DFT results

## Bi4TeSeS in R3m, 1 + 1 superlattice
DFT (LDA) results
volume: 30 Å³ per atom

## CoFeSiZn in Pmma, (2+2) SL
DFT-PBEsol results
E_form: -0.4 eV atom⁻¹

## STeTi6 in Amm2, (1+1) SL
DFT-HSE06 results
density of electronic states g(E) within roughly 0.4 eV on either side of the Fermi level: 0.525 states/eV per atom

## CoPt2NiAl4 in Pmmm
MACE-MPA-0 (machine-learned potential) results
remark: doubtful: it relaxed to a cell whose proportions differ from the given one's by over 8%
bulk elastic modulus: 193 GPa

## MgS2Zn in P3m1, (1+1) SL
mTASK results
effective mass of electrons: 0.28 m₀

## AuIn2 in P63/mmc
DFT-r2SCAN results
density of electronic states g(E) within roughly 0.4 eV on either side of the Fermi level: 0.356 states/eV per atom

## As2LaO2YZn2 in P21/m, (2+2) SL
DFT-PBEsol results
effective mass of electrons: 0.24 m₀

## AsCuSiTe in R3m
PET-OMat-S (machine-learned potential) results
elastic constant C44: 25.16 GPa
highest Gamma-point phonon wavenumber of the calculated cell: 349.0 cm^-1
ν_VRH: 0.358
speed of sound (longitudinal, polycrystalline): 4.074 km/s
polycrystalline transverse sound velocity: 1.914 km/s
Debye temperature derived from elastic moduli: 221.9 K

## Cu2InSn in P-6m2, (3+3) SL
DFT-r2SCAN results
density ρ: 8.080 g/cm^3
mean nearest-neighbor separation: 2.595 angstrom
cell length a: 4.126 angstrom
lattice parameter c: 15.08 angstrom
average distance from Sn to its 6 nearest neighbors: 2.693 angstrom
average distance from In to its 6 nearest neighbors: 2.694 angstrom

## BaKP in F-43m
vdW-DF-cx results
E_form: -0.7 eV atom⁻¹

## PdPtGe in P63mc
DFT-r2SCAN results
E_form: -0.5 eV atom⁻¹

## CHgN2 in R-3m
DFT-r2SCAN results
remark: doubtful
directionally averaged hole effective mass (harmonic mean): 0.683 m₀

## Mg2Cd2SSe3 in Cm
HLE16 results
directionally averaged hole effective mass (harmonic mean): 0.648 m₀

## AlHf3 in Pmmn
DFT-PBEsol results
density of electronic states g(E) within roughly 0.4 eV on either side of the Fermi level: 0.800 states/eV per atom

## CoFe2Ir7Ni2 in Cmmm, (1+1) SL
MACE-MPA-0 (machine-learned potential) results
bulk elastic modulus: 284 GPa

## CdMgTe2 in P-3m1, (3+3) SL
SG4 results
volume: 26 Å³ per atom

## Co2GeMn2Si in P-6m2, (1+1) SL
MACE-MPA-0 (machine-learned potential) results
volume: 12 Å³ per atom

## LaPdGaN in P4/nmm
DFT-r2SCAN results
density of electronic states g(E) within roughly 0.4 eV on either side of the Fermi level: 0.315 states/eV per atom

## Ba2CsKSb2 in P-3m1, (1+1) SL
DFT-PBEsol results
remark: doubtful
static dielectric constant κ: 21

## B2 HfRu in Pm-3m
DFT (LDA) results
E_form: -0.8 eV atom⁻¹
measured: formation enthalpy -184 kJ/mol (by calorimetry)

## Ta2WTi in P4/mmm
DFT-r2SCAN results
volume: 17 Å³ per atom

## RbCuC2 in P4/mmm
PBEsol+D3 results
volume: 24 Å³ per atom
measured: volume 24.47 Å³/atom (diffraction)

## HfVSe4 in P-3m1, 1 + 1 superlattice
DFT (LDA) results
density of electronic states g(E) within roughly 0.4 eV on either side of the Fermi level: 0.541 states/eV per atom
spin polarization P close to the Fermi level: 48.93 %
max. atomic spin moment ms: 1.097 μB

## Al2PSb in R-3m
DFT-HSE06 results
calculated Eg: 0.0 eV